DFT results

When Bi2S3 (Pnma) is measured, the bulk modulus is 36.6 GPa (pressure-volume equation of state). Calculations on bismuthinite (bismuth sulfide) with optB88-vdW, Reuss's bound, as under hydrostatic pressure yield a compression modulus of 33 GPa.

Experiment gives Mg3(BO3)2 (Pnnm) a volume of 9.29 Å³/atom (diffraction). Calculations on kotoite-type magnesium orthoborate with BLYP yield a mean atomic volume of 9.8 A^3/atom.

Calculations on PtTe (R-3m) with vdW-DF-cx yield a longitudinal sound speed of 3.08 km s⁻¹, a transverse sound velocity vt of 1.57 km s⁻¹ and a θ_Debye of 180 K.

Experimentally, In2O3 (Ia-3) has a refractive index of 2.043 (single crystal, at 800 nm). With r2SCAN with spin-orbit coupling, by independent particles and with the shift to HSE06's gap, at long wavelengths, we obtain for bixbyite indium oxide (r²SCAN-relaxed geometry) a refraction index of 1.99 and an optical anisotropy Δn of 0.000.

Experiment gives MnS (F-43m) an ordered moment of 5 μB (β, for Mn, 4.7 K). With HSEsol, we obtain for beta-MnS (F-43m) a spin moment of manganese of 4.24 μB.

In experiments on SrPbO3 (Pnma), the volume is 14.54 Å³/atom (diffraction). With BEEF-vdW, we obtain for orthorhombic SrPbO3 (Pnma) a mean atomic volume of 15.6 A^3/atom.

Calculations on LaSbS2Br2 (P21/c) with AM05 yield a computed bandgap energy of 2.14 eV.

Calculations on Ni5Pr (P6/mmm) with GGA-PBEsol (remark: 4f moments left out) yield a spin moment of nickel of 0.34 μB.

With HISS, we obtain for InRbS2 (C2/c) (after r2SCAN+rVV10 structural relaxation) a computed lowest direct bandgap of 3.77 eV.

Experimentally, Cu2Cs3I5 (Pnma) has an optical gap of 4.25 eV (as the lowest-energy peak, at 10 K, by photoluminescence excitation spectroscopy, on a single crystal). With BEEF-vdW, we obtain for Cu2Cs3I5 (Pnma) a computed lowest direct bandgap of 2.40 eV.

In the lab, AgInSe2 (I-42d) shows a band gap of 1.23 eV (chalcopyrite, 100 K, optical absorption). With LAK, we obtain for chalcopyrite silver indium selenide (after r2SCAN+rVV10 structural relaxation) a computed lowest direct bandgap of 0.77 eV.

With LDA, we obtain for orthorhombic potassium thioantimonate (remark: the highest of several in any direction) a wavenumber of the LO mode at the zone centre of 379 cm-1.

When AlAs (F-43m) is measured, the C44 is 59 GPa. Calculations on zinc-blende aluminum arsenide (F-43m) with vdW-DF3-opt2 yield an elastic modulus C33 of 106 GPa, an elastic modulus C44 of 53.1 GPa and an elastic modulus C66 of 53.1 GPa.

Experiment gives CuInSe2 (I-42d) a volume of 24.26 Å³/atom (diffraction). Calculations on chalcopyrite copper indium diselenide with HSE06+D3 yield a mean atomic volume of 23.8 A^3/atom.

In the lab, BP (F-43m) shows a band gap of 2.0 eV (298 K). With HSE06+D3, we obtain for cubic boron phosphide a computed bandgap energy of 1.91 eV.

Experiment gives Fe3C (Pnma) a saturation moment per atom of 1.2 μB (cementite, 291 K, average per Fe atom at 18 C). Calculations on cementite (iron carbide) with GGA-PBE yield a net magnetic moment μ of 1.38 Bohr magnetons per atom.